First-principles data

When the (112) surface of TiPt2Cd [I4/mmm] is calculated with DFT (r2SCAN), the adsorption energy of whole H2 in r2SCAN is -0.30 eV. When AuBi4Te3 [R-3m] is calculated with r²SCAN+D4, for its lowest face, the surface energy is 0.24 J/m² and the work function is 4.13 eV. We ran PBE0 on δ-LiV2O5 [Cmcm] and found that its net moment is 0.12 μB per atom. We ran DFT (r2SCAN) on Hf5AlLa3Se3S10 [C2/m] and found that its net moment is 0.00 μB per atom. When CsGe4BSe10 [I-4] is calculated with r²SCAN+rVV10, the computed band gap is 2.11 eV. When the (0001) surface of Pt2Nb14N13 [R3m] is calculated with RPBE, the adsorption energy of H by RPBE is -0.03 eV, the adsorption energy of OH by RPBE is 0.52 eV and the adsorption energy of H less that of OH by RPBE is -0.55 eV. When Na7EuBe8SiO32As7 [I-4] is calculated with DFT (r2SCAN), the energy of formation is -2.21 eV per atom. We ran hybrid DFT (HSE06) on PbCu2SiS4 [Pmn21] and found that its computed band gap is 2.17 eV. Measurements on PbCu2SiS4 (α, trigonal) find a band gap of 1.69 eV. When orthorhombic ZnSiN2 [Pna21] is calculated with hybrid DFT (HSE06), the computed band gap is 4.91 eV. When ullmannite-type PdSbSe is calculated with DFT (r2SCAN), the volume is 21.7 Å³ per atom. As measured, it has a volume of 21.08 Å³/atom (diffraction). When HfCu2Rb2Se4 [P42/mcm] is calculated with hybrid DFT (HSE06), the computed least direct gap is 3.14 eV. We ran DFT (r2SCAN) on Al23LuB48 [R-3m] and found that its bulk modulus is 192 GPa. When Ga2Si2O7 [Fdd2] is calculated with DFT (r2SCAN), the volume is 10.8 Å³ per atom. When Sb4As2Se3 [C2/m] is calculated with r²SCAN+rVV10, the density is 5.83 g/cm³, the energy above competing phases is 76 meV/atom, the cohesive energy is 2.91 eV/atom and the states at Fermi level is 0.04 per eV per atom. When FeBi3Sr2O12 [C2/m] is calculated with DFT (r2SCAN), the energy of formation is -1.54 eV per atom. We ran DFT (r2SCAN) on Ti2RhGaLi2O8 [P212121] and found that its net moment is 0.00 μB per atom. We ran r²SCAN+rVV10 on a (10-11)-oriented surface of Ti2PbO6 [P-31m] and found that its ionization potential is 7.68 eV. When IrRhFeGe [I-4m2] is calculated with DFT (r2SCAN), the net moment is 1.02 μB per atom. When AlOsTi2 [Fm-3m] is calculated with DFT (r2SCAN), the volume is 15.1 Å³ per atom. When HgBa [Pm-3m] is calculated with DFT (r2SCAN), the net moment is 0.00 μB per atom. When Li2TiGeO5 [P4/nmm] is calculated with DFT (r2SCAN), the bulk modulus is 103 GPa. When the (331) surface of Li2CuAl [F-43m] is calculated with DFT (r2SCAN), the surface energy is 0.97 J/m². When Ti3Si3TeSe2 [Cmm2] is calculated with r²SCAN+rVV10, the density is 5.26 g/cm³, the energy above competing phases is 13 meV/atom, the cohesive energy is 4.98 eV/atom and the states at Fermi level is 0.20 per eV per atom. We ran r²SCAN+rVV10 on a (0001)-oriented surface of W3N4 [R-3m] and found that its surface energy is 0.28 J/m². We ran r²SCANh on Cs3KTe2O6 [P321] and found that its energy of formation is -1.59 eV per atom. We ran DFT (PBEsol) on VO(OH) (vanadium oxyhydroxide) [I4/m] and found that its bulk modulus is 94 GPa. We ran hybrid DFT (HSE06) on Y2(SO4)3 (yttrium sulfate) [R-3c] and found that its computed least direct gap is 7.78 eV. We ran r²SCAN+rVV10 on AgGaCl4 (silver tetrachlorogallate) [P21/c] and found that its density is 3.51 g/cm³, its energy above competing phases is -37 meV/atom and its cohesive energy is 3.08 eV/atom. When CuLu2NaSe4 [P2/m] is calculated with r²SCAN+rVV10, the computed band gap is 1.47 eV. We ran DFT (r2SCAN) on Ni2MgO3 [Fm-3m] and found that its density is 5.77 g/cm³, its energy above competing phases is 7 meV/atom and its cohesive energy is 5.04 eV/atom. We ran G0W0 from r²SCAN on Sr2SF2 [I4/mmm] and found that its computed band gap by G0W0 is 5.94 eV. When Al16O3 [P3m1] is calculated with r²SCAN+rVV10, the density is 2.81 g/cm³, the energy above competing phases is 106 meV/atom, the cohesive energy is 4.38 eV/atom and the states at Fermi level is 0.27 per eV per atom.